DFT results

| compound | symmetry | system | theory | remark | result | experiment |
|---|---|---|---|---|---|---|
| ZrTiFe2Ir2Ga2 | I-4 | - | r²SCAN | - | crystallographic density D_x 11.39 g/cm^3; ⟨d_NN⟩ 2.599 Å; unit-cell parameter a 6.088 Å; lattice parameter c 12.19 Å | - |
| Ru₂RhNi₂Ga₅ | R-3m | on the lattice of Ru2RhNi2Al5 | r²SCAN-L | - | density of states N(E) averaged over approximately E_F ± 0.2 eV 0.405 states/eV per atom | - |
| Sc₅In₄Ga | P4/mmm | - | r²SCAN | - | formation energy from the elements -0.56 eV atom⁻¹ | - |
| HfRh6Au2 | Immm | - | r²SCAN | - | density of states N(E) averaged over approximately E_F ± 0.2 eV 1.115 states/eV per atom | - |
| GaAl₅P₅As | P3m1 | - | vdW-DF3-opt1 | - | reciprocal of the direction-averaged inverse hole effective mass 0.372 m0 | - |
| Ba₃SnO₄ | Pmm2 | - | revM06 | - | calculated band-gap energy 3.27 eV | - |
| hcp Al | P6₃/mmc | +1.6% uniaxial strain along [0001] | DFT-LDA | doubtful: the k-mesh, or the interpolation on it, may be too coarse | volume 16.1 Å3/atom | unstrained Al (Fm-3m): volume = 16.41 Å³/atom (diffraction) |
| Co₃Al₄ | I4/mmm | - | r²SCAN | doubtful | local orbital moment on the most magnetic species 0.042 μB | - |
| Ca₂Co₃PdGe₂P₂ | C2 | - | DFT-LDA | - | density of states N(E) averaged over approximately E_F ± 0.2 eV 0.710 states/eV per atom; spin polarisation near the Fermi level 5.31 %; maximum local spin moment 0.513 μB | - |
| YSc₂AlN₄ | Pmmm | - | r²SCAN | - | volume 11.5 Å3/atom | - |
| Rb2MnFeC6N6 | Fm-3m | +1% uniaxial strain along [111] | AM05 | - | density of states N(E) averaged over approximately E_F ± 0.4 eV 0.269 states/eV per atom; spin polarisation near the Fermi level -88.76 %; maximum local spin moment 0.871 μB | - |
| MnNi14Sn | P4/mmm | - | r²SCAN | - | magnetic moment per atom 0.76 μ_B/atom | - |
| Ba₃V₂O₈ | C2/m | - | GGA-PBEsol | doubtful: it relaxed to a cell whose proportions differ from the given one's by over 8% | volume 15.5 Å3/atom | Ba3V2O8 (R-3m): volume = 15.79 Å³/atom (diffraction) |
| Co2Al3 | P-3m1 | -2% biaxial strain in the (11-20) plane | r²SCAN | - | volume 13.0 Å3/atom | - |
| MoPd₈ | I4/mmm | -0.75% biaxial strain in the (001) plane | r²SCAN | - | ε_⊥ (normal to the (001) plane) 0.998 % | - |
| ScTiSnN | P-3m1 | - | SCAN+rVV10 | - | formation energy from the elements -1.36 eV atom⁻¹ | - |